## C1b RhMnSb
PBEsol+SOC results
density of states within about 0.4 eV of the Fermi energy: 0.614 states/eV per atom
maximum atom-resolved spin moment: 3.383 μ_B
maximum absolute site-resolved orbital moment m_orb: 0.030 μ_B

## clinopyroxene magnesium metagermanate (C2/c), gold dopant on a magnesium site (site 2 of 2), 12.5% Au
HSE06 results
unit-cell edge length a: 9.779 angstrom
unit-cell parameter b: 9.094 angstrom
unit cell dimension c: 5.220 angstrom
⟨d⟩ from the doped site to its 6 NNs: 2.301 angstrom
ΔV/V (per-atom volumes): 3.527 %

## InSc4YN6 (P3m1), neutral missing scandium atom (site 1 of 4), 36-atom cell
r2SCAN results
remark: doubtful: the moment doesn't fit the electron count, so bands are partly filled on this k-mesh
net μ_spin per cell: 2.2 μ_B
maximum atom-resolved spin moment: 0.478 μ_B

## Nb2CSe2 (P-3m1), sheet, 2 layers
HSE06+D3(BJ) results
remark: doubtful
vacuum work function: 5.2 eV

## GaY6As2Se3 (C2/m), neutral interstitial gallium, 36-atom cell
r2SCAN+SOC results
density of states within about 0.4 eV of the Fermi energy: 0.310 states/eV per atom

## Au6NiMg (P4/mmm), aluminum dopant on a magnesium site, 1 in 4
r2SCAN results
unit-cell edge length a: 5.767 angstrom
unit cell dimension c: 3.957 angstrom
⟨d⟩ from the doped site to its 12 NNs: 2.850 angstrom
ΔV/V (per-atom volumes): -0.360 %

## Al5PtIr4 (P4/mmm), germanium dopant on an aluminum site (next to 8 Ir), 1 in 20
r2SCAN+SOC results
density of states within about 0.4 eV of the Fermi energy: 0.216 states/eV per atom

## AlAg2(001) surface (C2/c), 11.5 Å film
EAM (force field) results
E_surf: 1.0 J m-2

## ZrNiGeAs(100) surface (P4/nmm), 5.6 Å film
PBEsol results
E_surf: 1.8 J m-2

## Sc4AgZn2Al (R-3m), (10-10) surface, 6.8 Å film
PBEsol results
density of states within about 0.2 eV of the Fermi energy: 1.097 states/eV per atom

## Ru3PtAl4 (Pmmm), Zn substituting for Al (next to 6 Al and 8 Ru), 1 in 16
PET-MAD-S 1.6 (machine-learned potential) results
substitution energy E_sub: 1.7 eV

## SnNi2Y4Ge4 (P-1), gallium dopant on a germanium site (8-fold site), 1 in 12
SG4 results
density of states within about 0.4 eV of the Fermi energy: 0.478 states/eV per atom

## CsHO(010) surface (Pnma), 8.6 Å film
HSE06 results
EA: 0.7 eV

## VBaO3Cl (Pnma), nitrogen dopant on an oxygen site (2-fold site), 1 in 24
r2SCAN+D3(BJ)-ATM results
calculated energy of the lowest unoccupied state relative to the highest occupied state: 0.993 eV

## GaZnNb (P4/nmm)
PBEsol results
density of states within about 0.2 eV of the Fermi energy: 0.230 states/eV per atom

## Ga4Au3La2Mg (P-4m2), neutral missing lanthanum atom, 30-atom cell
HISS results
density of states within about 0.4 eV of the Fermi energy: 0.404 states/eV per atom

## Ag5Pd6Mg (C2/m), neutral missing palladium atom (next to 6 Ag, 2 Mg and 4 Pd), 36-atom cell
r2SCAN+D3(BJ) results
density of states within about 0.4 eV of the Fermi energy: 0.389 states/eV per atom

## VCr3 (P4/mmm), Mo substituting for V, 1 in 8
HSE06 results
density of states within about 0.4 eV of the Fermi energy: 0.428 states/eV per atom

## ZrHfCN(11-20) surface (P3m1), 4.8 Å film
HSE06 results
calculated E_gap: 0.0 eV

## Pt3Nb2S6Se4 (P3m1), neutral missing sulfur atom (site 3 of 6), 45-atom cell, from the pure elements
rVV10 results
formation energy E_f: 1.9 eV

## Ir2Zr (I4_1/amd)
r2SCAN results
volume per atom: 16 Å^3/atom
observed: Ir2Zr (Fd-3m): volume = 16.61 Å³/atom (diffraction)

## Co2PtNi9 (P4/mmm), Cu substituting for Ni (site 1 of 4), 5.56% Cu
PBEsol results
unit-cell edge length a: 3.523 angstrom
unit cell dimension c: 10.51 angstrom
⟨d⟩ from the doped site to its 12 NNs: 2.478 angstrom
ΔV/V (per-atom volumes): 0.357 %

## Au3Pd3Mg (P6_3/m), copper dopant on a palladium site, 1 in 12
r2SCAN+SOC results
remark: doubtful: it includes the strain energy of another functional's geometry
substitution energy E_sub: 0.4 eV

## AlCu7 (Fm-3m), neutral missing aluminum atom, 32-atom cell
PBEsol results
density of states within about 0.4 eV of the Fermi energy: 0.306 states/eV per atom